Simulation summary

PbFCl (F-43m) by DFT (LDA) -> theoretical smallest direct gap 3.987 eV [measured: PbFCl (P4/nmm): band gap 5.2 eV (single crystal, reflection spectroscopy)]
Co3Pt2Si10 (I4/mmm) by DFT-PBEsol -> volume 13.7 Å³/atom
SnO2 (P4_2/nmc) by vdW-DF-cx (remark: doubtful: the cell is unstable against strain in DFT) -> shear modulus (Hill average) 35.51 GPa, Young's modulus (Hill average) 99.82 GPa, elastic constant C11 271.2 GPa, elastic constant C12 239.6 GPa, elastic constant C13 89.22 GPa, elastic constant C33 250.0 GPa [measured: SnO2 (P42/mnm): Young's modulus 263 GPa (298 K); SnO2 (cassiterite (rutile structure), P42/mnm): shear modulus 101.8 GPa (298 K, isotropic average)]
SnPbO2 (P4mm), +2.4% equibiaxial strain in (001) by rev-vdW-DF2 -> strain normal to the (001) plane -2.810 %
spinel Cr2MgS4, P = 5 GPa by r2SCAN+rVV10 -> volume 17.7 Å³/atom
SnCu2S3 (Cc), -3% equibiaxial strain in (001) by DFT-PBE -> volume 19.8 Å³/atom [measured: unstrained SnCu2S3 (Cc): volume 20.06 Å³/atom (293 K, diffraction)]
SnI2, 2D slab, cell parameters taken from GeI2 by MS2 -> hole mass (harmonic mean over directions) 0.807 m_e
Al4GaSc3O12 (R3) by SevenNet-l3i5 (machine-learned potential) -> shear modulus (Hill average) 97.38 GPa, Young's modulus (Hill average) 250.0 GPa, elastic constant C11 361.7 GPa, elastic constant C12 166.0 GPa, elastic constant C13 105.7 GPa, elastic constant C33 282.3 GPa
LuCrO3 (Pnma), at 3 GPa by PBE0 (remark: not the ground state) -> largest spin moment on one atom 2.407 μB [measured: LuCrO3 (orthorhombic perovskite, Pnma) at ambient pressure: ordered moment 2.5 μB (for Cr, neutron diffraction)]
TiO2 (P42/nmc), on the lattice of HfO2 by GW (G₀W₀@PBE) -> theoretical smallest direct gap 3.235 eV [measured: unstrained TiO2 (anatase, I41/amd): smallest direct gap 3.98 eV (experiment quoted from earlier work)]
V2O2S (I4_1md) by DFT-PBEsol -> formation energy -1.58 eV/atom
SrPbHf2O6 (Fm-3m), on the lattice of SrCaHf2O6 by PBE0 -> theoretical band gap 5.27 eV
AlSb (Cm), initial structure: P1 by WC -> density of states within about 0.2 eV of the Fermi level 0.476 states/eV per atom
B11 CuTi, +1.5% strain along the [110] axis, no transverse cell relaxation by EAM (force field) -> energy relative to the unstrained cell 1.903 meV/atom, uniaxial stress, positive in tension 2.660 GPa
PbZr2O3 (P-6m2) by DFT-PBEsol -> volume 14.3 Å³/atom
cubic perovskite FeSrO3, ferromagnetic by DFT-PBEsol -> lattice constant a 3.795 Å, density 5.816 g/cm³, mean distance to the nearest neighbour 2.055 Å [measured: FeSrO3 (cubic perovskite, Pm-3m): a = 3.868 Å (powder, synchrotron XRD); FeSrO3 (perovskite, Pm-3m): density 5.488 g/cm³ (from unit-cell volume)]
ordered MgGe0.5Sn0.5O3 (Cc), +1% equibiaxial strain in (100) by DFT-PBE -> energy relative to the unstrained cell 0.913 meV/atom, mean in-plane stress, positive in tension 1.340 GPa
ε-InSe by PBE+D3(BJ) -> theoretical smallest direct gap 0.293 eV [measured: band gap 1.31 eV (4 K, near-band-edge photoluminescence peak)]
Sn2Au3Pd (C2/m), -0.75% equibiaxial strain in (001) by DFT-PBE -> longest distance from Pd to its first shell of neighbours 3.443 Å, strain normal to the (001) plane 0.989 %
Al6Zn3Nb4Si3 (Pmm2), +2% equibiaxial strain in (010) by DFT-PBE -> density of states within about 0.4 eV of the Fermi level 0.286 states/eV per atom
TlInSb2 (P4/mmm) by DFT (LDA) -> volume 27.4 Å³/atom
cubic perovskite AlLaO3, +1.2% equibiaxial strain in (111) by rSCAN -> theoretical band gap 3.96 eV [measured: unstrained AlLaO3 (perovskite): band gap 5.6 eV (d-state bandgap)]
CdGeNAs (P3m1) by RPBE -> volume 21.0 Å³/atom
ordered InP0.25As0.75 (R3m) by PET-OMat-S (machine-learned potential) -> shear modulus (Hill average) 27.05 GPa, Young's modulus (Hill average) 68.79 GPa, elastic constant C11 91.64 GPa, elastic constant C12 31.68 GPa, elastic constant C13 26.56 GPa, elastic constant C33 99.38 GPa
GeSc2Se2Te2 (I-4m2) by DFT-PBE -> volume 26.3 Å³/atom
MoP (P6_3/mmc) by DFT-PBEsol -> density 7.444 g/cm³, mean distance to the nearest neighbour 2.437 Å, lattice constant a 3.204 Å, lattice constant c 12.74 Å, mean distance from the P site to its 6 nearest neighbours 2.441 Å [measured: MoP (P-6m2): density 7.34 g/cm³]
ZnCuO2 (R3m) by MACE-MPA-0 (machine-learned potential) -> bulk modulus 126 GPa
HfSSe (P-3m1) by PBE+D3(BJ) -> density 6.986 g/cm³, mean distance to the nearest neighbour 2.606 Å, lattice constant a 3.661 Å, lattice constant c 11.86 Å, mean distance from the Hf site to its 6 nearest neighbours 2.606 Å [measured: a = 3.682 Å (CdI2 type)]
ordered Sn0.2Si0.3Ge0.5 (Imm2), +1% equibiaxial strain in (001) by PET-OMAD-S (machine-learned potential) -> energy relative to the unstrained cell 1.436 meV/atom, mean in-plane stress, positive in tension 0.947 GPa
Ba3SrTe4 (Pm-3m), -1% uniaxial strain along [110] by DFT (LDA) -> volume 39.2 Å³/atom
ordered NaTa0.5Nb0.5O3 (Fm-3m), uniaxial [110] strain of +2% by DFT-r2SCAN -> theoretical smallest direct gap 2.303 eV
CuPt-ordered In0.5Ga0.5Sb, -0.75% equibiaxial strain in (0001) by DFT-PBE -> volume 32.9 Å³/atom